First-principles data

formula; symmetry; system; method; remark; ω_max(Γ) [cm-1]; measured
Cu₂Te; Fm3̄m, no. 225; -; PBE; without LO-TO splitting; 104; -
HfNb₄N₅; I4/m, no. 87; -; PET-OMAD-S (machine-learned potential); without LO-TO splitting; 626; -
As₂Te₃; -; atomically thin sheet; PET-MAD-S 1.6+D3(BJ) (machine-learned potential); without LO-TO splitting; 211; -
CoCO3; R-3c; -; CHGNet 0.3.0 (machine-learned potential); without LO-TO splitting; 1092; -
Mg2ZnO3; I4/mmm; -1.6% uniaxial strain along [100]; LDA; without LO-TO splitting; 571; -
ordered Cd₀.₅Zn₀.₅Te; R3m, no. 160; -2.25% (0001) biaxial strain; MACE-MPA-0 (machine-learned potential); without LO-TO splitting; 160; -
Na2MgSn; P63/mmc; -1% uniaxial strain along [0001]; PBEsol; without LO-TO splitting; 212; -
Na₃BiO₄; Cmmm, no. 65; -2.4% (001) biaxial strain; PET-OMat-S (machine-learned potential); without LO-TO splitting; 546; -
2H-Si₀.₅Ge₀.₅; -; +1.2% (112̄0) biaxial strain; PET-OMAD-S (machine-learned potential); without LO-TO splitting; 394; Si0.5Ge0.5 (diamond-type random alloy, Fd-3m): highest zone-centre phonon 490 cm⁻¹ (film, 300 K, Raman scattering)
zinc-blende CdS; F4̄3m, no. 216; uniaxial strain ∥ [111]: +1.5%, transverse dimensions constant; PET-OMat-S (machine-learned potential); without LO-TO splitting; 211; CdS (F-43m): highest zone-centre phonon 246 cm⁻¹ (film, 4.1 nm, 100 K, in situ resonant Raman)
ordered ZnS₀.₅Te₀.₅; R3m, no. 160; uniaxial strain ∥ [0001]: +2.25%, transverse dimensions constant; PBEsol; without LO-TO splitting; 289; -
InBPSb; Pmm2, no. 25; -; PBEsol; without LO-TO splitting; 778; -
K₃Ta₂NbO₉; P3̄m1, no. 164; -; SevenNet-l3i5 (machine-learned potential); without LO-TO splitting; 847; -
wurtzite InN; P63mc; +1.5% uniaxial strain along [0001]; GFN1-xTB (tight binding); without LO-TO splitting; 429; InN (F-43m): highest zone-centre phonon 457 cm⁻¹ (film, Raman scattering)
HgZnS2; R3m; at 2 GPa; PET-MAD-S 1.6+D3(BJ) (machine-learned potential); without LO-TO splitting; 343; -
ordered In₀.₅Al₀.₅Sb; P4̄m2, no. 115; -; r2SCAN+rVV10; without LO-TO splitting; 315; -
TiTaMo2; Pmmm; -; EAM (force field); without LO-TO splitting; 286; -
3C-SiC; F4̄3m, no. 216; under uniaxial strain of -1% in the [001] direction; GFN1-xTB (tight binding); without LO-TO splitting; 692; unstrained SiC (3C (zinc blende), F-43m): highest zone-centre phonon 797.5 cm⁻¹ (292 K, FTIR reflectance)
Li2SrGeS4; I-42m; -1.6% biaxial strain in the (001) plane; LDA; without LO-TO splitting; 429; -
Cr₂Se₃; R3̄, no. 148; with the lattice vectors of Cr₂S₃; MACE-MPA-0 (machine-learned potential); without LO-TO splitting; 252; -
Li₂AlBZrO₆; R3m, no. 160; -; PBE; without LO-TO splitting; 1117; -
Cs₂Mg₅Sn₃; I4/mmm, no. 139; -; PET-OMAD-S (machine-learned potential); without LO-TO splitting; 260; -
PtRhCo₂; P2/m, no. 10; -; MACE-MPA-0 (machine-learned potential); without LO-TO splitting; 231; -
Ru₂Cu; Fm3̄m, no. 225; with the lattice vectors of Al₂Cu; PBEsol; without LO-TO splitting; 263; -